We ran r2SCAN on Ca3AlO4F (I4/mcm, no. 140) and found that its volume per atom is 12.2 Å3/atom. We ran PET-OMat-S (machine-learned potential) on Mn3FeB3C (Pm, no. 6) (+0.8% biaxial strain in the (001) plane) and found that its volume per atom is 8.2 Å3/atom. We ran vdW-DF on Au3PSe4 (I-42m, no. 121) and found that its volume per atom is 28.2 Å3/atom. We ran LDA on the Co-Pd-Pt-Ni compound CoPd2PtNi4 (P4/mmm, no. 123) and found that its volume per atom is 11.8 Å3/atom. We ran GFN1-xTB (tight binding) on Pb7SSe5Te (R3m, no. 160) and found that its volume per atom is 26.3 Å3/atom. When the magnesium gold mercury antimonide Mg3Au2Hg2Sb4 (P-3m1, no. 164) is calculated with PET-OMAD-S (machine-learned potential), the volume per atom is 24.5 Å3/atom. We ran PBEsol on L10 VIr (P4/mmm) and found that its volume per atom is 13.4 Å3/atom. Experiment gives VIr (P4/mmm) a volume of 14.00 Å³/atom (diffraction). When PbZn3S2Se2 (Cmm2, no. 35) is calculated with MACE-MPA-0 (machine-learned potential), the volume per atom is 24.9 Å3/atom. When CsLiLaRuO6 (F-43m) is calculated with PBEsol, the volume per atom is 15.2 Å3/atom. When KMg4Sb3 (R-3m) is calculated with MS2, the volume per atom is 30.4 Å3/atom. When ZnAl2O4 spinel (Fd-3m, no. 227) is calculated with r2SCAN, the volume per atom is 9.4 Å3/atom. When ZnAl2O4 (Fd-3m) is measured, the volume is 9.44 Å³/atom (diffraction). We ran PBEsol on Al2Ir (I41/amd) and found that its volume per atom is 15.4 Å3/atom. We ran PET-OMat-S (machine-learned potential) on ordered ZnS0.5Se0.5 (Cm, no. 8) (Cm order with 61% unlike pairs) and found that its volume per atom is 21.9 Å3/atom. When the Sr-Mg-Al compound Sr2MgAl3 (Cm, no. 8) is calculated with LDA, the volume per atom is 25.2 Å3/atom. Measurements on Sr2MgAl3 (P63/mmc) find a volume of 29.69 Å³/atom (293 K, diffraction). When SiO2 (C2/m, no. 12) is calculated with vdW-DF2, the volume per atom is 8.7 Å3/atom. When SiO2 (P3121) is measured, the volume is 12.58 Å³/atom (diffraction). We ran PBEsol on Ag2ZnSnS4 (P-42c) and found that its volume per atom is 22.3 Å3/atom. When the Mn-Rh-Pd compound MnRh2Pd6 (C2/m, no. 12) is calculated with SevenNet-0 (machine-learned potential) (remark: not the ground state), the volume per atom is 15.0 Å3/atom. When Ta5NbC3 (P31m) is calculated with HSE06, the volume per atom is 13.8 Å3/atom. We ran r2SCAN on Y5Te7 (C2/m) and found that its volume per atom is 32.3 Å3/atom. When ordered Hg0.5Zn0.5S0.5Se0.5 (R3m, no. 160) is calculated with PBEsol, the volume per atom is 23.9 Å3/atom. We ran PBEsol on the V-Ta-Mo compound V2Ta2Mo3 (C2/m, no. 12) and found that its volume per atom is 15.3 Å3/atom. When Ti2Si5C7 (R3m, no. 160) is calculated with r2SCAN, the volume per atom is 11.1 Å3/atom. When C8H12N4 (P-1) (-1.2% uniaxial strain along [001]) is calculated with r²SCAN+D3(BJ), the volume per atom is 9.2 Å3/atom. As measured, unstrained C8H12N4 (P-1) has a volume of 9.86 Å³/atom (183 K, diffraction). When the Co-Ni-Pd compound CoNiPd2 (P-6m2, no. 187) is calculated with r²SCAN+rVV10, the volume per atom is 12.9 Å3/atom.